B2 GdMg in Pm-3m, No. 221 by r²SCAN -> mean Fermi velocity ⟨vF⟩ 4.483 10⁵ m/s, largest on-site spin moment 7.044 μB
L12 PtNi₃, at 6 gigapascals by GGA-PBEsol (remark: doubtful) -> mean Fermi velocity ⟨vF⟩ 2.284 10⁵ m/s
Al2 Sn1 Zr1 in Pmm2, No. 25 by r²SCAN+rVV10 (remark: doubtful) -> mean Fermi velocity ⟨vF⟩ 5.079 10⁵ m/s
As2 Cd1 Pb1 in P-4m2, No. 115 by LDA -> mean Fermi velocity ⟨vF⟩ 4.105 10⁵ m/s
Bi1 In1 in Pmmn, No. 59, biaxially strained by -3% in the (001) plane by LDA (remark: doubtful) -> mean Fermi velocity ⟨vF⟩ 9.217 10⁵ m/s
N1 Ti1 in P6₃/mmc, No. 194 by r²SCAN (remark: doubtful) -> mean Fermi velocity ⟨vF⟩ 3.629 10⁵ m/s
rock-salt CrN in Fm-3m, -3% uniaxial strain along [111] by GGA-PBEsol (remark: not the ground state) -> mean Fermi velocity ⟨vF⟩ 2.615 10⁵ m/s, near-EF spin polarization 55.06 %, largest on-site spin moment 1.795 μB, energy relative to the unstrained structure 3.751 meV per atom, uniaxial stress (tension positive) -5.284 GPa [observed: unstrained CrN (Fm-3m): ordered moment = 2.4 μB (for Cr, in the orthorhombic phase below the Néel point, by neutron diffraction)]
Ge1 N2 Zn1 in P-6m2, No. 187 by r²SCAN+D3(BJ) -> mean Fermi velocity ⟨vF⟩ 3.495 10⁵ m/s
Cu1 O2 Sn1 in P4mm, No. 99, -3.6% biaxial strain in (001), no Poisson relaxation by PBE+D3(BJ) (remark: doubtful) -> mean Fermi velocity ⟨vF⟩ 4.597 10⁵ m/s
Cu1 In2 Li1 in F-43m, No. 216 by LDA (remark: doubtful) -> mean Fermi velocity ⟨vF⟩ 11.17 10⁵ m/s
Al1 As1 Ga1 N1 in R3m, No. 160 by vdW-DF-cx (remark: doubtful) -> mean Fermi velocity ⟨vF⟩ 8.535 10⁵ m/s
Al1 Li1 Te2 in Amm2, No. 38 by LDA -> mean Fermi velocity ⟨vF⟩ 6.496 10⁵ m/s
Cu1 Ni1 in I4₁/amd, No. 141 by vdW-DF-cx -> mean Fermi velocity ⟨vF⟩ 1.980 10⁵ m/s
N2 Nb1 Zr1 in P4/mmm, No. 123 by GGA-PBEsol (remark: doubtful) -> mean Fermi velocity ⟨vF⟩ 8.254 10⁵ m/s
IrCo in R-3m by GGA-PBEsol (remark: not the ground state) -> mean Fermi velocity ⟨vF⟩ 3.985 10⁵ m/s, near-EF spin polarization -5.90 %, largest on-site spin moment 1.290 μB
La1 Y1 in P-6m2, No. 187, biaxially strained by +3.6% in the (0001) plane by GGA-PBEsol -> mean Fermi velocity ⟨vF⟩ 2.773 10⁵ m/s, mean in-plane stress (negative in compression) 2.059 GPa
MoVN2 in P4/mmm by r²SCAN -> mean Fermi velocity ⟨vF⟩ 4.478 10⁵ m/s
TaNbC in P3m1, +3% biaxial strain in the (11-20) plane by LDA (remark: doubtful) -> mean Fermi velocity ⟨vF⟩ 2.588 10⁵ m/s
alpha-MnTe in P6₃/mmc, No. 194, -3% biaxial strain in (0001), no Poisson relaxation by LDA -> mean Fermi velocity ⟨vF⟩ 3.106 10⁵ m/s, largest on-site spin moment 3.891 μB [observed: unstrained MnTe (NiAs type, P63/mmc): ordered moment = 5 μB (for Mn)]
Sb in Pm-3m, No. 221, at 8 gigapascals by GGA-PBE -> mean Fermi velocity ⟨vF⟩ 16.61 10⁵ m/s
LaIn2Sn in P4/mmm by GGA-PBE (remark: doubtful) -> mean Fermi velocity ⟨vF⟩ 5.556 10⁵ m/s
L12 Ni₃Pd, ferromagnetic configuration by r²SCAN (remark: doubtful) -> mean Fermi velocity ⟨vF⟩ 2.666 10⁵ m/s
L1₂-ordered Pt₃Ag, biaxially strained by +1% in the (110) plane by GGA-PBEsol (remark: doubtful) -> mean Fermi velocity ⟨vF⟩ 3.978 10⁵ m/s
Cd3 Na1 in Pm-3m, No. 221 by GGA-PBEsol (remark: doubtful) -> mean Fermi velocity ⟨vF⟩ 11.55 10⁵ m/s
Mn1 S1 in P6₃/mmc, No. 194 by GGA-PBE -> mean Fermi velocity ⟨vF⟩ 2.777 10⁵ m/s, largest on-site spin moment 2.979 μB [observed: Mn1 S1 (α, Fm-3m): ordered moment = 5 μB (for Mn, low temperature, neutron diffraction)]
InPtAgGa in F-43m by revPBE+SOC -> mean Fermi velocity ⟨vF⟩ 7.418 10⁵ m/s
Se in C2/m, No. 12, at 4 gigapascals by GGA-PBE -> mean Fermi velocity ⟨vF⟩ 6.016 10⁵ m/s
FeCoMnNi in Pmmm, on the lattice of FeCoPtNi by RPBE (remark: doubtful) -> mean Fermi velocity ⟨vF⟩ 2.735 10⁵ m/s
bcc Au by AM05 -> mean Fermi velocity ⟨vF⟩ 14.51 10⁵ m/s, elastic constant C11 172.9 GPa, elastic constant C12 174.5 GPa, elastic constant C44 88.79 GPa
beta′-NbRu, at 20 gigapascals by GGA-PBE -> mean Fermi velocity ⟨vF⟩ 5.020 10⁵ m/s
Be1 Co2 Ti1 in Fm-3m, No. 225 by GGA-PBE -> mean Fermi velocity ⟨vF⟩ 3.157 10⁵ m/s, Voigt–Reuss–Hill shear modulus 105.1 GPa, aggregate Young's modulus Y (VRH) 266.6 GPa, elastic constant C11 324.1 GPa, elastic constant C12 126.2 GPa, elastic constant C44 109.3 GPa
β-AlCo by LDA (remark: doubtful) -> mean Fermi velocity ⟨vF⟩ 3.056 10⁵ m/s